- Si3N4, (0001)-cut slab, film thickness ~7 Å: rev-vdW-DF2 electron affinity 4.02 eV
- Pb3Sn2S5 (010) surface (C2/m), 11.7 Å slab: optB86b-vdW electron affinity 3.30 eV
- scrutinyite-type SnO2 (100) surface, 9.6 Å slab: PBEsol electron affinity 6.88 eV [observed: SnO2 (P42/mnm): electron affinity = 4.8 eV]
- wurtzite SnC (P63mc), (11-20) surface, 10.7 Å film, hydrogen-capped: PBEsol electron affinity 2.61 eV
- rock-salt CaSe (Fm-3m), (110) surface, 12.5 Å film: PBEsol electron affinity 2.66 eV [observed: CaSe (Fm-3m): electron affinity = 2.32 eV (temperature dependence of conductivity and thermionic emission)]
- ZrHfO4 (P2/c), (001) surface, 7.9 Å film: PBEsol electron affinity 2.53 eV
- CdHgS2 (11-20) surface (P3m1), 6.2 Å slab: PBEsol electron affinity 4.27 eV
- Cu2GaBSe4 (I-4), (100) surface, 5.3 Å film: LDA electron affinity 5.03 eV
- B2NP (11-20) surface (P3m1), 7.2 Å slab: PBE electron affinity 3.91 eV
- alpha-cristobalite SiO2 (100) surface (P43212), 7.6 Å slab: LDA electron affinity 2.97 eV [observed: SiO2 (amorphous): electron affinity = 0.9 eV (300 K, approximate)]
- 4H-PbI2, two-dimensional (2D) nanosheet, 3 layers thick: RPBE+D3 electron affinity 3.64 eV
- tetragonal SiS2 (110) surface (I-42d), 9.5 Å slab: HSE06 electron affinity 3.99 eV
- HgAs2O6 (11-20) surface (P-31m), 9.9 Å slab: PBE electron affinity 5.33 eV
- InSb, (110)-cut slab, approximately 9 Å thick, with As on the outermost Sb sites: HSE06 electron affinity 4.00 eV
- AlAs (110) surface, 4.1 Å slab: PBE+D4 electron affinity 3.70 eV [observed: AlAs (F-43m): electron affinity = 3.5 eV (300 K)]
- Mg2PBr (11-20) surface (R3m), 8.5 Å slab: PBE0@PBE electron affinity 3.48 eV
- Ga3As2Sb (11-20) surface (P3m1), 4.2 Å slab: PBE electron affinity 3.82 eV
- HgTe (110) surface (F-43m), 9.2 Å slab: PBEsol electron affinity 4.28 eV [observed: HgTe (F-43m): electron affinity = 5.5 eV]
- zinc blende SiC (110) surface, 15.5 Å slab, dangling bonds saturated with H: PBEsol electron affinity 3.47 eV
- W4Se7S (R3m), two-dimensional (2D) nanosheet, 1-layer: HSE06@PBE (remark: doubtful) electron affinity 3.15 eV
- Si3C (P3m1), (11-20) surface, 3.4 Å film: PBE electron affinity 4.43 eV
- B3NP2 (100) surface (Imm2), 6.0 Å slab: vdW-DF-cx electron affinity 4.68 eV
- WSeS (C2/m), sheet, 3 layers: PBE electron affinity 3.83 eV
- TiO2 (001) surface (Pnma), 4.5 Å slab: r2SCAN electron affinity 4.06 eV [observed: TiO2 (phase not stated): electron affinity = 3.9 eV]
- GeSi2C2Sn (11-20) surface (P3m1), 5.3 Å slab: PBE electron affinity 4.42 eV
- 1T-PtS2, two-dimensional (2D) nanosheet, 2 layers thick: HSE06@PBE electron affinity 4.62 eV
- wurtzite InP (P63mc), (10-10) surface, 3.6 Å film: PBE electron affinity 3.61 eV [observed: InP (zincblende, F-43m): electron affinity = 4.38 eV]
- Pt4SeS7, neutral Se-on-S antisite (site 3 of 3) in a sheet, 36-atom cell: HSE06 (remark: doubtful) electron affinity 4.45 eV
- hexagonal Na3Bi (0001) surface (P63/mmc), 9.6 Å slab: WC electron affinity 2.64 eV
- CdZnSe2 (R3m), (11-20) surface, 16.8 Å film: PBE electron affinity 4.48 eV
- Mg3Zn2O5 (100) surface (C2/m), 17.1 Å slab: PBE electron affinity 3.64 eV
- Janus SnSSe, two-dimensional (2D) nanosheet, 2 layers thick: PBE+D3 (remark: doubtful) electron affinity 5.09 eV